We ran r2SCAN+rVV10 on tetragonal Ge₂Sn₃ZnO₆ (space group P4mm, #99) and found that its lattice constant a is 3.738 Å, its lattice constant c is 13.45 Å, its density is 5.854 g/cm³ and its mean distance to the nearest neighbour is 2.090 Å.
We ran MACE-MPA-0 (machine-learned potential) on Ta2TiSiC4 (space group P3m1) (P3m1 order with 30% unlike pairs) and found that its volume is 13 Å³ per atom.
We ran DFT-r2SCAN on monoclinic Cs₂U₂O₇ (cesium diuranate) (space group C2/m, #12) (+0.75% biaxial strain in the (001) plane) and found that its longest distance from O to its first shell of neighbours is 2.336 Å and its strain normal to the (001) plane is -0.717 %.
We ran CHGNet 0.3.0 (machine-learned potential) on tetragonal Nb₃Ni₄ (space group I4/mmm, #139) (+0.75% biaxial strain in the (110) plane) and found that its volume is 14 Å³ per atom.
When tetragonal Mn₂CoGe (space group P4/mmm, #123) (+3% biaxial strain in the (001) plane, other dimensions held) is calculated with DFT-PBEsol, the mean distance to the nearest neighbour is 2.581 Å, the shortest distance from Co to its first shell of neighbours is 2.581 Å and the longest distance from Co to its first shell of neighbours is 2.604 Å.
We ran DD-r2SCANH on tetragonal YBiO₄ (space group I4₁/amd, #141) (on the lattice of YVO4) and found that its computed band gap is 3.1 eV.
We ran DFT-HSE06 on tetragonal Sr₃Zn (space group P4/mmm, #123) (+3% biaxial strain in the (001) plane, other dimensions held) and found that its computed band gap is 0.0 eV.
We ran MACE-MPA-0 (machine-learned potential) on tetragonal Hf₄NbN₄ (space group I4/m, #87) and found that its formation energy is -1.6 eV per atom.
When orthorhombic VCu₂ (space group Cmcm, #63) is calculated with DFT-PBEsol, the volume is 12 Å³ per atom.
We ran r2SCAN-L on trigonal Ti₃VC₂P₂ (space group P3̄m1, #164) (+1.2% uniaxial strain along [0001]) and found that its density of states within about 0.4 eV of the Fermi level is 0.460 states/eV per atom.
We ran rVV10 on orthorhombic Ta₂Se₅ (space group Pmmn, #59) (-2% biaxial strain in the (001) plane) and found that its volume is 32 Å³ per atom.
We ran DFT-PBEsol on trigonal SrCuO₆I (space group P3̄1m, #162) and found that its computed band gap is 0.0 eV.
We ran LAK on tetragonal TiSiO₄ (titanium orthosilicate) (space group I4̄m2, #119) (remark: doubtful: it includes the strain energy of another functional's geometry) and found that its formation energy is -3.0 eV per atom.
When tetragonal Sr₃Mg₄La (space group P4/mmm, #123) is calculated with DFT-r2SCAN, the density of states within about 0.2 eV of the Fermi level is 0.941 states/eV per atom.
As measured, unstrained Sr3V2O8 (R-3m) has an optical gap of 3.75 eV (powder, diffuse reflectance edge). We ran DFT-r2SCAN on palmierite-type strontium orthovanadate (+1.5% uniaxial strain along [1-100], other dimensions held) and found that its computed band gap is 4.0 eV.
We ran PET-OMat-S (machine-learned potential) on Pd2CuIn (space group P4/mmm) and found that its volume is 16 Å³ per atom.
In the lab, unstrained WB (I41/amd) shows a volume of 10.27 Å³/atom (diffraction). We ran BEEF-vdW on orthorhombic tungsten monoboride (-1.6% uniaxial strain along [010]) and found that its volume is 10 Å³ per atom.
Measurements on unstrained LaCuGa3 (I4mm) find a volume of 19.17 Å³/atom (293 K, diffraction). We ran MACE-MPA-0 (machine-learned potential) on tetragonal LaCuGa₃ (space group I4mm, #107) (+2% uniaxial strain along [110]) and found that its volume is 20 Å³ per atom.
When trigonal Pb₂CdSnSe₄ (space group P3m1, #156) is calculated with optPBE-vdW (remark: doubtful: it includes the strain energy of another functional's geometry), the formation energy is -0.4 eV per atom.
We ran DFT-HSE06 on cubic Li₆PO₅I (space group F4̄3m, #216) and found that its mean electron effective mass is 0.51 electron masses.
When TmAuGe (space group P63mc) is calculated with DFT-PBEsol, the formation energy is -0.8 eV per atom.
We ran PET-OMAD-S (machine-learned potential) on trigonal HfGeSi₂O₈ (space group P3, #143) (-0.8% biaxial strain in the (0001) plane) and found that its volume is 18 Å³ per atom.
We ran MACE-MPA-0 (machine-learned potential) on orthorhombic Y₃Co₃Ge (space group Cmcm, #63) and found that its lowest optical phonon at the zone centre (negative if imaginary) is 56.85 cm⁻¹.
When tetragonal Fe₆Cu₃PdNi₂ (space group P4/mmm, #123) (-2.25% biaxial strain in the (001) plane, other dimensions held) is calculated with DFT-r2SCAN, the density of states within about 0.4 eV of the Fermi level is 0.591 states/eV per atom, the spin polarisation near the Fermi level is -53.94 %, the largest spin moment on one atom is 2.976 μB, the energy relative to the unstrained cell is 15.53 meV/atom and the mean in-plane stress, positive in tension is -9.848 GPa.